Simulation summary

formula; space group; system; theory; volume [Å³ per atom]; experiment
Bi2O10Te3; C2/c, No. 15; -; DFT (PBEsol); 15.8; -
SrTa2O6; P-31m; +1.2% biaxial strain in the (10-10) plane; DFT (PBEsol); 14.5; unstrained SrTa2O6 (Pnma): volume = 13.12 Å³/atom (diffraction)